| compound | symmetry | case | theory | remark | cell volume per atom [Å³/atom] | expt. |
|---|---|---|---|---|---|---|
| tetragonal Sc8Zr2MgZn | I4/mmm, #139 | - | DFT (r2SCAN) | - | 23.2 | - |
| quaternary Heusler MnCoNiSn | - | - | DFT (PBEsol) | - | 13.1 | - |
| monoclinic Cu2GeSTe2 | Cm, #8 | - | PET-OMAD-S (machine-learned potential) | - | 23.4 | - |
| orthorhombic Cu2ZnSiSe2Te2 | Fmm2, #42 | - | DFT (r2SCAN) | - | 23.8 | - |
| tetragonal YScIn2N4 | P4mm, #99 | biaxially strained by -1% in the (001) plane | vdW-DF3-opt1 | - | 12.6 | - |
| tetragonal CaAu3Si | I4mm, #107 | - | mBEEF | - | 19.9 | - |
| tetragonal SrZrPd2 | P4/mmm, #123 | biaxially strained by -1% in the (001) plane | DFT (PBEsol) | doubtful: the k-mesh, or the interpolation on it, may be too coarse | 21.2 | - |
| trigonal BeZnS2 | P3m1, #156 | -3% uniaxial strain parallel to [1-100] | DFT (PBEsol) | - | 16.4 | - |
| tetragonal TiPtAg | I4mm, #107 | - | SCAN+rVV10 | - | 15.7 | - |
| tetragonal RbScF2Br2 | P4/mmm, #123 | - | DFT-LDA | - | 23.5 | - |
| AgF2 | P21/c | - | DFT (PBEsol) | - | 15.0 | AgF2 (Pbca): volume 13.59 Å³/atom (diffraction) |
| orthorhombic ZrNb2C2 | Immm, #71 | - | r²SCAN+SOC | - | 14.2 | - |
| BaZnIn3 | I4mm | - | HISS | - | 27.3 | - |
| monoclinic RbKTl2Br3Cl | Pm, #6 | - | DFT (r2SCAN) | - | 37.0 | - |
| cubic Nb3Ru | Fm-3m, #225 | 10 GPa | HISS | - | 15.7 | - |
| orthorhombic BaVN3 | Cmcm, #63 | - | DFT (r2SCAN) | - | 15.6 | - |
| cubic Ta3Si | Pm-3m, #221 | - | DFT (r2SCAN) | - | 16.7 | - |
| tetragonal Nb3Pd2 | I4/mmm, #139 | biaxially strained by +1.5% in the (001) plane | DFT (r2SCAN) | - | 16.8 | - |
| Ti3ZnC2 MAX phase | - | - | LAK | - | 12.9 | - |
| orthorhombic Sm6ZnCu2Al3 | Cmmm, #65 | - | PET-OMat-S (machine-learned potential) | - | 23.9 | - |
| trigonal ordered Si0.4375Ge0.5625 | P3m1, #156 | +2.4% uniaxial strain parallel to [0001] | HISS | - | 21.6 | - |
| orthorhombic AuPd | Pmmn, #59 | - | AM05 | - | 15.7 | - |
| tetragonal CuAg2Al | I4/mmm, #139 | - | PET-MAD-S 1.6 (machine-learned potential) | - | 15.1 | - |
| tetragonal GaAl2P2Sb | I-4m2, #119 | -2.4% uniaxial strain parallel to [001] | DFT (r2SCAN) | - | 23.0 | - |
| orthorhombic CoAl5 | Pmmm, #47 | - | EAM (force field) | - | 15.6 | - |
| monoclinic SnGe2SeTe2 | Cm, #8 | - | MACE-MPA-0 (machine-learned potential) | - | 28.7 | - |
| tetragonal ordered In0.5Al0.5Sb | P-4m2, #115 | biaxially strained by +0.8% in the (001) plane | DFT (r2SCAN) | - | 32.4 | - |
| monoclinic IrRh2P3I5Cl | Cm, #8 | - | MACE-MPA-0+D3(BJ) (machine-learned potential) | - | 25.1 | - |
| rhombohedral RbMg4P2Bi | R-3m, #166 | - | PET-MAD-S 1.6 (machine-learned potential) | - | 27.2 | - |
| hexagonal TiPtAl | P63/mmc, #194 | - | DFT (r2SCAN) | - | 15.3 | - |
| rhombohedral CdAl4P4Te | R3m, #160 | -2% uniaxial strain parallel to [11-20] | DFT-LDA | - | 21.9 | - |
| Sc2InAlN4 | R3m | +1.5% biaxial strain in the (0001) plane | DFT (r2SCAN) | - | 11.2 | - |